Within DFT-HSE06, SiTeS (space group Pbcm) is found to have a theoretical smallest direct band-gap energy Eg,dir of 1.96 eV.

defect chalcopyrite HgGa2S4 (space group I-4) was studied in DFT-HSE06, where its theoretical smallest direct band-gap energy Eg,dir equals 2.66 eV and its theoretical band gap with SOC equals 2.63 eV. In the lab, HgGa2S4 (I-4) shows a smallest direct gap of 2.84 eV (thiogallate, 300 K, optical) and a band gap of 2.84 eV (defect chalcopyrite, 298 K).

Within DFT-HSE06, YMoN3 (space group C2/c) is found to have a theoretical smallest direct band-gap energy Eg,dir of 3.20 eV and a theoretical band gap with SOC of 2.97 eV.

Ruddlesden-Popper Sr3Fe2O6 (space group I4/mmm) was studied in DFT-HSE06, where its theoretical smallest direct band-gap energy Eg,dir equals 3.56 eV.

CsGeTaS5 (space group P-1) was studied in DFT-HSE06, where its theoretical smallest direct band-gap energy Eg,dir equals 1.71 eV.

BeCdSi2P4 (space group I-4) was studied in DFT-HSE06, where its theoretical smallest direct band-gap energy Eg,dir equals 2.05 eV.

LiNbO3-type ZnSnO3 (space group R3c) was studied in DFT-HSE06, where its theoretical smallest direct band-gap energy Eg,dir equals 3.21 eV and its theoretical band gap with SOC equals 3.20 eV. Experiment gives ZnSnO3 (R3c) a band gap of 3.4 eV.

Sc2TiO5 (space group Cmc21) was studied in r²SCAN+rVV10, where its theoretical smallest direct band-gap energy Eg,dir equals 3.76 eV.

Nd2Hf2O7 (space group Fd-3m) was studied in DFT-HSE06 (remark: 4f levels left out), where its theoretical smallest direct band-gap energy Eg,dir equals 5.51 eV. Experimentally, it has a band gap of 5.0 eV (single crystal, ultraviolet absorption).

Cu2CdSnSeS3 (space group Cm) was studied in DFT-HSE06, where its theoretical smallest direct band-gap energy Eg,dir equals 1.08 eV, its crystal density equals 4.96 g/cm3 and its energy above the convex hull of competing phases equals 3 meV/atom.

Within DFT-HSE06, YCuOSe (space group P4/nmm) is found to have a theoretical smallest direct band-gap energy Eg,dir of 2.40 eV, a theoretical band gap with SOC of 2.31 eV, a crystal density of 6.23 g/cm3 and an energy above the convex hull of competing phases of -24 meV/atom. In experiments on YCuOSe (P4/nmm), the optical gap is 2.58 eV (polycrystal, bulk sample) and the optical gap is 2.58 eV (tetragonal, powder, direct, diffuse reflection).

GaSiO3 (space group I4_1/a) was studied in r²SCAN0, where its theoretical smallest direct band-gap energy Eg,dir equals 5.31 eV, its crystal density equals 3.08 g/cm3 and its energy above the convex hull of competing phases equals 136 meV/atom.

Mg2CdS3 (space group P-3m1) was studied in DFT-HSE06, where its theoretical smallest direct band-gap energy Eg,dir equals 3.45 eV and its theoretical band gap with SOC equals 2.72 eV.

Ca2PF (space group R-3m) was studied in DFT-HSE06, where its theoretical smallest direct band-gap energy Eg,dir equals 1.96 eV.

Within DFT-HSE06, CsNa2Be6(BO3)5 (space group C2) is found to have a theoretical smallest direct band-gap energy Eg,dir of 6.19 eV.

KLiBaZnF6 (space group F-43m) was studied in DFT-HSE06, where its theoretical smallest direct band-gap energy Eg,dir equals 8.29 eV.